Simulation summary

We ran r2SCAN+D4 on tetragonal Rb2Na2OBr2 (I4/mmm, tetragonal) and found that its calculated band gap is 1.4 eV.
We ran r2SCAN on Sn2Si4C5Ge (Pm) (+2.4% uniaxial strain along [100], other dimensions held) and found that its mean distance to the nearest neighbour is 2.000 Å, its shortest distance from Sn to its first shell of neighbours is 2.125 Å and its longest distance from Sn to its first shell of neighbours is 2.452 Å.
We ran PBE+D3(BJ) on As (C2/m) and found that its density of states within about 0.4 eV of the Fermi level is 0.372 states/eV per atom, its shear modulus (Hill average) is 42.21 GPa, its Young's modulus (Hill average) is 109.0 GPa and its Poisson's ratio (Hill average) is 0.291. Experiment gives As (R-3m) a Young's modulus of 75.8 GPa.
When hcp cobalt (P63/mmc, hexagonal) ((0001) biaxial strain, ε = +2%) is calculated with MEAM (force field), the energy relative to the unstrained cell is 9.612 meV/atom and the mean in-plane stress, positive in tension is 6.692 GPa.
When monoclinic SiGeN2O (P21, monoclinic) is calculated with LDA, the mean electron effective mass is 0.43 m_e.
When trigonal Mo2SSe3 (P3m1, trigonal) (uniaxial strain ∥ [0001]: +1.2%) is calculated with PBE+D3(BJ), the lattice constant a is 3.240 Å, the lattice constant c is 25.39 Å, the density is 6.630 g/cm³, the mean distance to the nearest neighbour is 2.486 Å, the shortest distance from Se to its first shell of neighbours is 2.519 Å and the longest distance from Se to its first shell of neighbours is 2.529 Å.
We ran PBEsol on Ca2PbMnO6 (I4/m) and found that its mean electron effective mass is 0.39 m_e.
We ran rev-vdW-DF2 on trigonal Ge2SbGaTe5 (P3m1, trigonal) (under biaxial strain of -1.5% in the (0001) plane, other dimensions fixed) and found that its calculated band gap is 0.0 eV.
We ran PBEsol on wurtzite GaN (P63mc) (+1.5% biaxial strain in the (0001) plane) and found that its volume is 12 Å³/atom. In the lab, unstrained GaN (P63mc) shows a volume of 11.52 Å³/atom (diffraction).
We ran HSE06@PBE on a 2D sheet of PbI2 (lead iodide) and found that its electron affinity is 3.5 eV.
When nevskite (bismuth monoselenide) (P-3m1, trigonal) is calculated with r2SCAN+D3(BJ), the formation energy is -0.4 eV/atom. In the lab, it shows a formation enthalpy of -46.1 kJ/mol (298.15 K).
We ran PBEsol on tetragonal Mn2Sb (dimanganese antimonide) (P4/nmm, tetragonal) (alternating spin-up and spin-down (110) planes) and found that its volume is 16 Å³/atom. Experimentally, Mn2Sb (P4/nmm) has a volume of 18.17 Å³/atom (diffraction).
We ran HSE06 on a 2D sheet of Sb2S3 (antimony trisulfide) and found that its calculated band gap is 1.1 eV.
When monoclinic ZrPtNi2Si4 (Pm, monoclinic) is calculated with SevenNet-l3i5 (machine-learned potential) (remark: doubtful: it relaxed to a cell whose proportions differ from the given one's by over 8%), the lowest optical phonon at the zone centre (negative if imaginary) is 46.87 cm⁻¹.
We ran optB88-vdW on trigonal K2PtC2 (P-3m1, trigonal) ((11-20) biaxial strain, ε = +4.5%) and found that its energy relative to the unstrained cell is 46.86 meV/atom and its mean in-plane stress, positive in tension is 6.479 GPa.
When a 2D sheet of HfZrO3Te (+2% uniaxial strain along the shortest lattice vector, other dimensions fixed) is calculated with PBEsol, the energy relative to the unstrained cell is 3.632 meV/atom and the uniaxial stress, positive in tension is 2.906 N/m.